TiSnPtSe6 (P312) | rev-vdW-DF2 | volume: 23.9 Å³/atom
As1 Ga1 In1 Sb1 (P4/mmm, No. 123), at 1.5 gigapascals | LDA | volume: 22.0 Å³/atom
Mg4 Mo3 N8 W1 (Imm2, No. 44), -1% isotropic strain within the (001) plane | MACE-MPA-0 (machine-learned potential) | volume: 10.0 Å³/atom
L12-ordered Cu3Ag | EAM (force field) | volume: 13.5 Å³/atom
H4 Sr1 Ti1 (R-3m, No. 166), at 2 gigapascals | vdW-DF3-opt2 | volume: 10.2 Å³/atom
manganese dihydride (I4/mmm, No. 139), at 5 gigapascals | r2SCAN (remark: not the ground state) | volume: 6.5 Å³/atom
CZTS (P-42c, No. 112) | r2SCAN | volume: 19.8 Å³/atom [experiment: Cu2ZnSnS4 (I-4): volume 20.02 Å³/atom (293 K, diffraction)]
SrAg2Te2 (C2/c) | PBEsol | volume: 30.0 Å³/atom
hcp copper | GFN1-xTB (tight binding) | volume: 14.0 Å³/atom [experiment: Cu (Fm-3m): volume 11.50 Å³/atom (diffraction)]
Si1 Sn1 (P-4m2, No. 115) | optB88-vdW | volume: 28.4 Å³/atom
alpha-molybdenum monoboride | HSE06 | volume: 10.1 Å³/atom [experiment: volume 10.23 Å³/atom (diffraction)]
niobium pentoxide (Pmma, No. 51), +2% isotropic strain within the (001) plane | PBEsol | volume: 12.7 Å³/atom [experiment: unstrained Nb2O5 (C2/c): volume 11.91 Å³/atom (diffraction)]
Hf2 O1 Sn1 (Cc, No. 9) | MACE-MPA-0 (machine-learned potential) | volume: 17.9 Å³/atom
As2 Mg6 Sr1 (P4/mmm, No. 123), at 3 gigapascals | r2SCAN | volume: 21.9 Å³/atom
Mg1 Si2 Sr1 Zn1 (P42/mmc, No. 131) | PET-OMat-S (machine-learned potential) | volume: 21.0 Å³/atom
Co1 W5 (Cmmm, No. 65) | EAM (force field) | volume: 15.4 Å³/atom
Mo1 Nb2 Pt1 (P4/mmm, No. 123) | r2SCAN | volume: 16.7 Å³/atom
Cs1 F6 In1 Sn1 (P312, No. 149) | HSE06 | volume: 23.9 Å³/atom
Bi2 O2 Pb5 (P4/mmm, No. 123) | PBEsol | volume: 26.2 Å³/atom
C2H5O3Re (P21/c, No. 14), at 1.5 gigapascals | r2SCAN+D3(BJ) | volume: 9.7 Å³/atom [experiment: C2H5O3Re (P21/c) at ambient pressure: volume 11.16 Å³/atom (150 K, diffraction)]
Al1 Bi2 Ga1 (Pmm2, No. 25), -3% isotropic strain within the (001) plane | r2SCAN | volume: 31.1 Å³/atom
Co1 Ir1 Sc2 (P4/mmm, No. 123), P4/mmm site ordering, fraction of unlike pairs = 33% | PET-OMat-S (machine-learned potential) | volume: 16.1 Å³/atom
B1 Bi2 Ni6 (Fm-3m, No. 225) | PBEsol | volume: 12.8 Å³/atom
TaRu (P4/mmm) | PET-OMat-S (machine-learned potential) | volume: 16.0 Å³/atom [experiment: volume 15.79 Å³/atom (diffraction)]
Y2TaMoCSi2 (Cm) | PBEsol | volume: 17.7 Å³/atom
Pt2Al3 (P-3m1), -1% uniaxial strain along [11-20] | PET-MAD-S 1.6 (machine-learned potential) | volume: 15.9 Å³/atom
Al2 Ga1 In3 P1 Sb5 (Cm, No. 8) | PET-MAD-S 1.6 (machine-learned potential) | volume: 30.3 Å³/atom
Rh1 Sn2 (Cmce, No. 64), uniaxial [100] strain of +1% | r2SCAN | volume: 20.6 Å³/atom [experiment: unstrained Rh1 Sn2 (I4/mcm): volume 19.37 Å³/atom (diffraction)]
Ni4 Pt1 Ti1 (F-43m, No. 216), at 10 gigapascals | EAM (force field) | volume: 11.7 Å³/atom
Al5C3N (P63mc) | LDA | volume: 11.1 Å³/atom [experiment: volume 11.22 Å³/atom (diffraction)]
Pb3CdSSe3 (Cm) | LDA | volume: 25.1 Å³/atom
C12H6S6 (C2/c) | r2SCAN+D3(BJ)-ATM+SOC | volume: 13.9 Å³/atom